Relaxed structures from a DFT study of Pb on Zn's site in ZnS (F-43m)

They can include metastable forms and reference structures, such as a clean host or a free molecule. Learned potentials proposed many of the starting structures, and made any amorphous part.

A periodic cell (PbS27Zn26), relaxed in HSE06 with forces of up to 0.17 eV/Å left:
54
Lattice="-8.0852 0 8.0852 0 8.0852 8.0852 -8.0852 8.0852 0" pbc="T T T"
Zn -2.717 2.732 0.036
Zn -0.055 2.748 2.71
Zn -5.41 2.751 2.681
Zn -2.787 0.049 2.764
S -4.055 4.084 4.032
S -6.762 6.763 4.024
S -9.465 9.46 4.042
Zn -5.319 0.044 5.3
Zn -8.053 2.729 5.372
Zn -2.705 2.749 5.385
Zn -5.401 5.444 5.372
Zn -8.113 8.107 5.379
Zn -5.4 10.777 5.386
S -6.741 4.08 6.724
S -9.448 6.741 6.722
S -4.052 6.757 6.739
S -6.754 9.431 6.737
S -12.13 9.458 6.71
S -9.437 12.163 6.735
Zn -5.377 2.747 8.035
Zn -8.095 5.421 8.079
Zn -2.774 5.35 8.08
Zn -10.791 8.105 8.059
Zn -5.4 8.104 8.093
Zn -8.096 10.797 8.074
Pb -8.047 15.963 8.098
S -9.452 4.081 9.434
S -6.735 6.737 9.435
S -12.148 6.763 9.412
S -9.432 9.43 9.416
S -4.065 9.459 9.446
S -12.152 12.095 9.432
S -6.757 12.167 9.415
S -14.696 9.629 9.564
S -9.741 14.597 9.71
Zn -10.8 5.447 10.774
Zn -13.466 8.117 10.792
Zn -8.077 8.102 10.772
Zn -10.783 10.775 10.77
Zn -8.111 13.438 10.834
Zn -13.481 13.46 10.775
S -9.432 6.758 12.124
S -12.126 9.435 12.129
S -6.727 9.455 12.111
S -14.826 12.095 12.103
S -9.441 12.088 12.147
S -12.133 14.789 12.121
Zn -8.09 5.349 13.398
Zn -10.8 8.104 13.459
Zn -10.787 13.46 13.468
S -14.539 14.588 14.514
S -9.543 9.575 14.719
S -12.108 12.088 14.813
Zn -13.417 13.434 16.148

A periodic cell (PbS27Zn26), relaxed in DD-RSH-CAM with forces of up to 0.19 eV/Å left:
54
Lattice="-8.0852 0 8.0852 0 8.0852 8.0852 -8.0852 8.0852 0" pbc="T T T"
Zn -2.687 2.702 0.023
Zn -0.05 2.733 2.692
Zn -5.415 2.771 2.671
Zn -2.798 0.075 2.77
S -4.054 4.093 4.028
S -6.768 6.766 4.02
S -9.46 9.469 4.051
Zn -5.307 0.074 5.282
Zn -8.063 2.706 5.395
Zn -2.7 2.767 5.386
Zn -5.406 5.447 5.37
Zn -8.11 8.114 5.382
Zn -5.395 10.773 5.382
S -6.741 4.081 6.719
S -9.446 6.75 6.723
S -4.056 6.759 6.74
S -6.757 9.449 6.738
S -12.121 9.47 6.714
S -9.434 12.191 6.739
Zn -5.389 2.739 8.04
Zn -8.093 5.423 8.076
Zn -2.791 5.356 8.09
Zn -10.786 8.114 8.061
Zn -5.406 8.11 8.089
Zn -8.097 10.816 8.073
Pb -8.023 15.881 8.149
S -9.452 4.083 9.428
S -6.738 6.745 9.431
S -12.151 6.766 9.4
S -9.432 9.45 9.414
S -4.076 9.472 9.437
S -12.162 12.084 9.441
S -6.764 12.199 9.406
S -14.723 9.593 9.531
S -9.777 14.605 9.733
Zn -10.797 5.449 10.763
Zn -5.399 5.38 10.774
Zn -13.467 8.114 10.788
Zn -8.08 8.11 10.764
Zn -10.787 10.775 10.777
Zn -8.13 13.443 10.846
S -9.428 6.76 12.116
S -12.12 9.414 12.134
S -6.734 9.47 12.097
S -14.82 12.078 12.09
S -12.13 14.786 12.118
S -9.445 12.073 12.163
Zn -8.082 5.351 13.38
Zn -10.784 8.095 13.471
Zn -10.786 13.465 13.469
S -14.51 14.598 14.468
S -9.484 9.499 14.771
S -12.087 12.067 14.808
Zn -13.405 13.436 16.124
